Cu3P (P-3m1): theory against experiment

Lattice constant a
- calculated, DFT (PBEsol): 3.991 Å
- measured: 4.092 Å (diffraction)

Lattice constant c
- calculated, DFT (PBEsol): 7.136 Å
- measured: 7.186 Å (high-temperature hexagonal, modification stable above 550 C)

Volume
- calculated, SevenNet-l3i5 (machine-learned potential): 12.75 Å³/atom
- calculated, r2SCAN meta-GGA: 12.45 Å³/atom
- calculated, DFT (PBEsol): 12.3 Å³/atom
- calculated, DFT (PBE): 12.88 Å³/atom
- measured: 13.03 Å³/atom (diffraction)